First-principles data

Crystal & Space group & System & Method & Remark & Result & experiment \\
\hline
willemite-II Si$_3$N$_4$ & - & biaxial ε$_∥$ = +1.5%, (001) plane & PBE0@PBE & - & calculated E$_g$ (direct) 6.333 eV & unstrained Si3N4 (Fd-3m): band gap = 4.85 eV (powder, soft X-ray emission and absorption) \\
C8H26Al2N4 & P-1 & at 6 GPa & evGW@r2SCAN & - & calculated E$_g$ (direct) 6.910 eV & - \\
hexachlorobenzene (C$_6$Cl$_6$) & - & +1% biaxial (100) strain at constant perpendicular cell length & rVV10 & - & calculated E$_g$ (direct) 3.105 eV & - \\
KVSe$_2$ & #194 & cell parameters taken from KNbSe$_2$ & GW (G0W0 from PBEsol) & - & calculated E$_g$ (direct) 0.753 eV & - \\
Al$_2$TeO$_6$ & #162 & - & HSE & - & calculated E$_g$ (direct) 3.760 eV; directionally averaged hole effective mass (harmonic mean) 0.978 m_0 & - \\
CH$_3$N$_3$O$_2$Se & #2 & at 6 gigapascals & r2SCAN+D4 & - & calculated E$_g$ (direct) 3.901 eV & - \\
Rb$_2$SCl$_4$ & #139 & - & HSE & - & calculated E$_g$ (direct) 3.740 eV; polycrystalline shear modulus in the Voigt-Reuss-Hill approximation 5.94 GPa; Young's modulus (Voigt–Reuss–Hill average) 15.06 GPa; stiffness matrix element C11 18.40 GPa; stiffness matrix element C12 5.75 GPa; stiffness matrix element C13 7.00 GPa & - \\
In2Ga2Te3Se3 & Cm & - & HSE06+D3(BJ) & - & calculated E$_g$ (direct) 1.037 eV & - \\
C18H12N2S2 & P-1 & - & SCC-DFTB+LJ (tight binding) & - & calculated E$_g$ (direct) 0.938 eV & - \\
HfGeSi2O8 & P3 & +1.6% biaxial strain in the (0001) plane, other dimensions held & HSE06@PBE & - & calculated E$_g$ (direct) 6.411 eV & - \\
Ca$_5$Bi$_2$O$_2$ & #123 & - & HSE & - & calculated E$_g$ (direct) 1.359 eV; median energy of optical excitations 4.620 eV & - \\
Sr$_2$Ge$_3$O$_8$ & #12 & - & GGA-PBEsol & - & calculated E$_g$ (direct) 3.145 eV & - \\
kesterite-type Cu$_2$ZnGeTe$_4$ & - & - & HSE & - & calculated E$_g$ (direct) 0.737 eV & - \\
Rb$_2$SiH$_5$F & #107 & - & DD-r2SCANH & - & calculated E$_g$ (direct) 5.945 eV & - \\
Hf$_2$RuPdP$_2$ & #122 & - & GW (G0W0 from r2SCAN) & - & calculated E$_g$ (direct) 1.060 eV & - \\
SrLaCuS$_3$ & #63 & ε_[010] = -0.8%, uniaxial & HSE & - & calculated E$_g$ (direct) 2.593 eV & unstrained SrLaCuS3 (alloy, Pnma): band gap = 1.86 eV (diffuse reflectance) \\
Sr$_2$Al$_2$O$_5$ & #71 & - & GGA-PBEsol & - & calculated E$_g$ (direct) 2.224 eV & - \\
C$_2$N$_4$O$_4$Te$_3$ & #15 & at 6 gigapascals & HSE06+D3 & - & calculated E$_g$ (direct) 0.609 eV & - \\
TiPtPb & #216 & - & r2SCAN0 & - & calculated E$_g$ (direct) 2.901 eV & - \\
In2Ga3P4As & Cm & +1% uniaxial strain along [100] & MS-PBEl & - & calculated E$_g$ (direct) 1.060 eV & - \\
BaCaMg$_4$As$_4$ & #67 & - & GGA-PBEsol & - & calculated E$_g$ (direct) 0.532 eV & - \\
Au$_2$CdGeS$_4$ & #31 & - & GGA-PBEsol & - & calculated E$_g$ (direct) 1.000 eV & - \\
Ba$_2$TiSnO$_6$ & #123 & +1.5% axial strain along [001] at fixed cross-section & r²SCAN & - & calculated E$_g$ (direct) 2.460 eV & - \\
TiPtO4 & Cmmm & - & HSE06+D3(BJ) & doubtful & calculated E$_g$ (direct) 1.349 eV & - \\